HSEsol run on magnesium vanadium oxide Mg2V2O7 (C2/c), neutral vacant vanadium site, 44 atoms per supercell finished: theoretical widest gap near the Fermi level = 2.649 eV, theoretical gap between filled and empty levels = 2.649 eV, net spin moment of the cell = 1 μB, largest spin moment on one atom = 0.363 μB
SG4 run on cadmium zinc telluride CdZn7Te8 (P3m1), substitutional aluminum impurity at the zinc site (site 5 of 7), 1 in every 21 substituted finished: theoretical widest gap near the Fermi level = 0.828 eV, theoretical gap between filled and empty levels = 0.000 eV
HSE06 run on O4SiZn2 (I-42d), substitutional rhenium impurity at the silicon site, 1 in every 4 substituted finished: theoretical widest gap near the Fermi level = 3.142 eV, theoretical gap between filled and empty levels = 0.674 eV, net spin moment of the cell = 1 μB, largest spin moment on one atom = 0.513 μB; vs experiment: undoped O4SiZn2 (willemite, R-3): band gap 5.4 eV
HSE06 run on BiBrCa4Te2 (I4/mmm) finished: theoretical widest gap near the Fermi level = 1.852 eV, theoretical gap between filled and empty levels = 1.852 eV
r2SCAN+D3(BJ)-ATM run on rhombohedral KNbO3, substitutional bromine impurity at the oxygen site, 1 in every 21 substituted finished: theoretical widest gap near the Fermi level = 2.043 eV, theoretical gap between filled and empty levels = 0.000 eV
HSEsol run on Ag2Ga2S3Te (C2), substitutional lead impurity at the gallium site, 1 in every 8 substituted finished: theoretical widest gap near the Fermi level = 0.770 eV, theoretical gap between filled and empty levels = 0.367 eV, net spin moment of the cell = 1 μB, largest spin moment on one atom = 0.156 μB
HSE06 run on CuCNS (P63mc) finished: theoretical widest gap near the Fermi level = 3.104 eV, theoretical gap between filled and empty levels = 3.104 eV; vs experiment: band gap 3.6 eV
GW (G₀W₀@r2SCAN) run on cesium iron oxide Cs6Fe2O5 (Cm), substitutional potassium impurity at the cesium site (18-fold site), 1 in every 12 substituted finished: theoretical widest gap near the Fermi level = 2.398 eV, theoretical gap between filled and empty levels = 2.398 eV
GGA-PBEsol run on Ga2S2Se (I41md), neutral vacant gallium site, 40 atoms per supercell (remark: doubtful) finished: theoretical widest gap near the Fermi level = 1.635 eV
HSE06 run on B-O5Ta2 finished: theoretical widest gap near the Fermi level = 4.670 eV, theoretical gap between filled and empty levels = 4.670 eV; vs experiment: O5Ta2 (Amm2): band gap 4.0 eV (powder, diffuse reflectance)
HSE06 run on thallium lead zirconium selenide Tl2PbZrSe4 (C2/c), substitutional hafnium impurity at the zirconium site, 1 in every 4 substituted finished: theoretical widest gap near the Fermi level = 1.164 eV, theoretical gap between filled and empty levels = 1.164 eV
DD-PBE0+SOC run on S6Se2Sn3Ti (C2), substitutional tellurium impurity at the selenium site, 1 in every 4 substituted finished: theoretical widest gap near the Fermi level = 0.539 eV, theoretical gap between filled and empty levels = 0.539 eV
HSE06 run on PbSSeSn (Cm) finished: theoretical widest gap near the Fermi level = 0.520 eV, theoretical gap between filled and empty levels = 0.520 eV
DD-r2SCANH run on Ga4P2AsSb (P-4m2), neutral As-on-Ga antisite (next to 2 P and 2 Sb), 32-atom cell finished: theoretical widest gap near the Fermi level = 0.381 eV, theoretical gap between filled and empty levels = 0.381 eV
r2SCANh run on orthorhombic Se2Si (Ibam), substitutional molybdenum impurity at the silicon site, 1 in every 12 substituted (remark: doubtful) finished: theoretical widest gap near the Fermi level = 1.215 eV; vs experiment: undoped Se2Si (phase not stated): band gap 2.4 eV
HSE06 run on barium cadmium hydride Ba2CdH6 (I4/mmm), neutral vacant hydrogen site (2-fold site), 36 atoms per supercell (remark: doubtful) finished: theoretical widest gap near the Fermi level = 0.732 eV, net spin moment of the cell = 0.250 μB, largest spin moment on one atom = 0.015 μB
LDA run on Sr2PtH6 (Cmce), neutral H interstitial, 36-atom cell (remark: doubtful) finished: theoretical widest gap near the Fermi level = 0.394 eV
r²SCAN run on LaY5N6 (C2/m), Sr substituting for Y (site 2 of 3), 1 in 20 finished: theoretical widest gap near the Fermi level = 0.744 eV, theoretical gap between filled and empty levels = 0.000 eV
HSE06+D3 run on H4IN phase III, neutral vacant iodine site, 48 atoms per supercell finished: theoretical widest gap near the Fermi level = 3.263 eV, theoretical gap between filled and empty levels = 0.333 eV, net spin moment of the cell = 1 μB, largest spin moment on one atom = 0.022 μB
AK13 run on calcium tin oxide Ca2SnO4 (Pbam) finished: theoretical widest gap near the Fermi level = 4.401 eV, theoretical gap between filled and empty levels = 4.401 eV; vs experiment: band gap 5.05 eV
GGA-PBEsol run on CsGeBiBr6 (P312) finished: theoretical widest gap near the Fermi level = 2.635 eV, theoretical gap between filled and empty levels = 2.635 eV
HSE06 run on CaGeTe2 (Pm) finished: theoretical widest gap near the Fermi level = 1.347 eV, theoretical gap between filled and empty levels = 1.347 eV
r2SCAN+rVV10 run on La2SnI2 (R-3m), Y substituting for La, 1 in 14 finished: theoretical widest gap near the Fermi level = 0.405 eV, theoretical gap between filled and empty levels = 0.405 eV
DD-r2SCANH run on C40 CrSi2 (P6222) finished: theoretical widest gap near the Fermi level = 0.813 eV, theoretical gap between filled and empty levels = 0.813 eV; vs experiment: band gap 0.35 eV